Calculated properties

Task: estimate the MACE-MPA-0 (machine-learned potential) result for ZrTi<sub>7</sub>Si<sub>8</sub> (#47) (ε = +2% along [100], all other strain components zero).
Answer: elastic strain energy 1.657 meV atom⁻¹ and uniaxial stress σ (positive in tension) 1.759 GPa

Q: What does SevenNet-0 (machine-learned potential) give for hcp Cd (P63/mmc)?
A: The lowest Γ-point phonon frequency excluding acoustic modes (imaginary reported as negative) is 17.90 cm-1.

Q: What does PBEsol give for WMo2 (P-3m1) (remark: without LO-TO splitting)?
A: The maximum zone-center phonon frequency (no LO-TO splitting) is 241 cm-1.

Q: What does EAM (force field) give for L10 CoPt?
A: The average volume per atom is 12.9 Å3/atom.
In experiments on it, the volume is 13.34 Å³/atom (diffraction).

Q: What does PBEsol give for TaTi<sub>3</sub>Si<sub>4</sub> (#47) (uniaxial strain ε = -0.8% along [100])?
A: The average volume per atom is 14.4 Å3/atom.

Task: estimate the PET-OMat-S (machine-learned potential) result for NaCo4Sb12 (Im-3).
Answer: formation energy from the elements -0.19 eV/atom

Q: What does SCAN give for simple cubic arsenic (remark: doubtful)?
A: The N(E) within ~0.2 eV of E<sub>F</sub> is 0.391 states/eV per atom.

Q: What does PBEsol give for InNiSb<sub>2</sub> (#115)?
A: The K<sub>0</sub> is 54 GPa.

Q: What does PBE give for B2 PtAl (Pm-3m)?
A: The average volume per atom is 14.7 Å3/atom.

Q: What does PBEsol give for LiPt<sub>3</sub>B (#191)?
A: The average volume per atom is 14.1 Å3/atom.
As measured, LiPt3B (P-62m) has a volume of 13.63 Å³/atom (diffraction).

Q: What does PBEsol give for Ti<sub>3</sub>VO<sub>6</sub> (#6)?
A: The net spin moment is 0.01 μB/atom.

Task: estimate the PBEsol result for TaPb<sub>2</sub>CGe<sub>2</sub> (#156).
Answer: average volume per atom 22.3 Å3/atom

Q: What does PBE give for TaTiAl<sub>2</sub> (#139)?
A: The average volume per atom is 16.4 Å3/atom.

Q: What does PET-OMat-S (machine-learned potential) give for a nanosheet of CoNiO<sub>4</sub> (uniaxial ε = -2% along the shortest lattice translation)?
A: The elastic strain energy is 3.961 meV atom⁻¹ and the uniaxial stress (tension positive) is -2.796 N/m.

Q: What does PBE give for Ga<sub>2</sub>PAs (#156) (external pressure of 4.5 GPa)?
A: The lowest Γ-point phonon frequency excluding acoustic modes (imaginary reported as negative) is 58.71 cm-1.

Task: estimate the PBEsol result for Ge<sub>3</sub>Si<sub>3</sub>N<sub>8</sub> (#5) ((001) plane strained biaxially by +0.8%).
Answer: elastic strain energy 1.933 meV atom⁻¹ and average in-plane stress (tensile positive) 3.753 GPa

Q: What does PBE give for LaYAl<sub>2</sub>O<sub>6</sub> (#155) ((0001) plane strained biaxially by +0.5%)?
A: The strain along the (0001) plane normal is -0.234 %.

Q: What does HSE06 give for Rb<sub>2</sub>ZnNiCl<sub>6</sub> (#164)?
A: The net spin moment is 0.20 μB/atom.

Q: What does LAK give for Zn<sub>2</sub>SSe (#115)?
A: The average volume per atom is 21.9 Å3/atom.

Task: estimate the r2SCAN result for CsAgF<sub>3</sub> (#140).
Answer: average volume per atom 17.5 Å3/atom
Measurements on it find a volume of 17.94 Å³/atom (diffraction).

Q: What does PET-OMat-S+D3(BJ) (machine-learned potential) give for rutile (titania) ((001) plane strained biaxially by -3%)?
A: The elastic strain energy is 21.80 meV atom⁻¹ and the average in-plane stress (tensile positive) is -11.62 GPa.

Task: estimate the PBEsol result for Ti2SiSn (Pmmm) (on the lattice of Ti2SiGe) (remark: doubtful).
Answer: Fermi-surface average of v<sub>F</sub> 3.674 10⁵ m/s

Q: What does HSE06@PBE give for double perovskite MgBa<sub>2</sub>TeO<sub>6</sub>?
A: The theoretical E<sub>g</sub> (direct) is 3.469 eV.

Q: What does LDA give for WSe<sub>3</sub> (tungsten triselenide) (#113) (remark: doubtful: it includes the strain energy of another functional's geometry)?
A: The formation energy from the elements is 0.25 eV/atom.